| Compound | Symmetry | Theory | Remark | Result | measured |
|---|---|---|---|---|---|
| monoclinic C6H6CdN8O4 | C2/c | r2SCAN+rVV10 | - | mean Bader basin volume (Cd) 14.7 Å³; mean Bader basin volume (C) 7.2 Å³; mean Bader basin volume (O) 16.4 Å³; mean Bader basin volume (N) 12.3 Å³; mean Bader basin volume (H) 5.0 Å³ | - |
| tetragonal Ba2Mg4InSi3 | P-4m2 | DFT (r2SCAN) | - | mean Bader basin volume (Ba) 28.5 Å³; mean Bader basin volume (Mg) 7.7 Å³; mean Bader basin volume (In) 37.0 Å³; mean Bader basin volume (Si) 42.7 Å³ | - |
| hexagonal Ir5B4 | P6_3/mmc | DFT (r2SCAN) | - | unscreened plasma energy of free electrons 4.72 eV; least unscreened plasma energy over polarisations 4.62 eV; sunlight absorbed by an opaque piece 43 %; daylight through a 10 nm film 30 %; width of hyperbolic range 0.00 eV; mean interband ε2 from 800 to 2500 nm 41 | - |
| trigonal Ce2UP3 | P-3m1 | r2SCAN+rVV10 | - | site moments (Ce) -0.84 μB; site moments (U) 2.20 μB | - |
| triclinic BaAg2SiSeS3 | P1 | DFT (r2SCAN) | - | energy above hull 6 meV/atom; cohesive energy 4.01 eV/atom; density 4.81 g/cm³ | - |
| monoclinic Ba5Ag2F12 | C2/m | DFT (r2SCAN) | - | electron density of states mass 0.72 m_e; effective density of conduction states at 300 K 1.5e+19 per cm³; distance to the next conduction band 2.07 eV; hole mass 28 m_e; hole density of states mass 18 m_e; effective density of valence states at 300 K 2e+21 per cm³ | - |
| monoclinic RaMn2O4 | P2_1/m | r2SCAN+U | - | mean electron mass 2.40 m_e | - |
| orthorhombic WCr2Si6 | C222 | DFT (r2SCAN) | - | volume 12.3 Å³/atom | - |
| orthorhombic La12Zn5Sn | Immm | DFT (r2SCAN) | - | resistivity times mean free path along worst axis 38.9 ×10⁻¹⁶ Ω m² | - |
| rhombohedral RhF3 (rhodium(III) fluoride) | R-3c | DFT (r2SCAN) | - | distance to the next valence band 0.34 eV | - |
| triclinic BaAu2GeSe3S | P1 | r2SCAN+rVV10 | - | shear modulus 10.8 GPa; Young's modulus 29.3 GPa; Poisson ratio 0.36; density 6.76 g/cm³; hydrostatic bulk modulus 32.6 GPa; universal anisotropy index 2.0 | - |
| triclinic C2H6BF4N5 | P-1 | r2SCAN+rVV10 shifted to the HSE06 gap | - | onset of direct absorption at 1 per μm 5.80 eV; theoretical onset above band gap 0.09 eV; onset of direct absorption at 10 per μm 5.87 eV; direct absorption at 589 nm 0.00 per μm; efficiency of an ideal solar cell 0.5 μm thick by direct absorption 0.0 % | - |
| rhombohedral K3Y3NpS8 | R-3m | r2SCAN+rVV10 | - | largest spin moment within a sphere 2.92 μB | - |
| orthorhombic SrSn4Se5 | Immm | r2SCAN+rVV10 shifted to the HSE06 gap | - | theoretical onset above band gap 0.14 eV; onset of direct absorption at 10 per μm 1.28 eV; direct absorption at 589 nm 53 per μm; efficiency of an ideal solar cell 0.5 μm thick by direct absorption 10.5 % | - |
| rhombohedral Sn4GeTe4Se | R3m | r2SCAN+rVV10 | - | density 6.29 g/cm³ | - |
| SrYAlS4 | P21/m | DFT (r2SCAN) | - | mean Bader charge (Sr) 1.59 e; mean Bader charge (Y) 2.06 e; mean Bader charge (Al) 2.36 e; mean Bader charge (S) -1.50 e | - |
| orthorhombic SrCuTiSe3 | Cmcm | DFT (r2SCAN) | - | effective density of valence states at 300 K 3.3e+20 per cm³; distance to the next valence band of its spin 0.00 eV; distance to the valence top of the other spin 0.27 eV | - |
| monoclinic Ba3In3Al | C2/m | DFT (r2SCAN) | - | states at the Fermi level 0.51 per eV per atom | - |
| monoclinic VF3·2H2O | P2_1/c | r2SCAN+U+rVV10 | - | bulk over shear modulus 1.37; longitudinal sound speed 4.77 km/s; transverse sound speed 2.90 km/s; mean sound speed 3.21 km/s; Debye temperature 459 K; minimum lattice thermal conductivity 1.4 W/(m K) | - |
| Hg2Ge2AsP3 | C2 | DFT (r2SCAN) | - | elastic constant (C44) 49.0 GPa; elastic constant (C55) 32.4 GPa; elastic constant (C66) 50.4 GPa; elastic constant (C15) -14.2 GPa; elastic constant (C25) 1.3 GPa; elastic constant (C35) 11.0 GPa | - |
| C4H6N4O2 | Cmcm | r2SCAN+rVV10 | - | volume 8.5 Å³/atom | volume = 9.20 Å³/atom (299 K, diffraction) |
| BaSn6Te8 | P-3 | r2SCAN+rVV10 | - | volume 33.8 Å³/atom | - |
| monoclinic Ba3Au4Zn2 | C2/m | DFT (r2SCAN) | - | absorption of a small sphere in water (400 to 700 nm) 31 μm²/μm³; absorption of a small sphere in water (700 to 1350 nm) 9.1 μm²/μm³ | - |
| hexagonal Zr2S | P6_3/mmc | DFT (r2SCAN) | metallic, and in good metals electrons carry most of the heat | electronic thermal conductivity by Wiedemann Franz at 300 K 14 W/(m K); bulk over shear modulus 1.85; longitudinal sound speed 6.08 km/s; transverse sound speed 3.41 km/s; mean sound speed 3.79 km/s; Debye temperature 413 K; minimum lattice thermal conductivity 0.96 W/(m K) | - |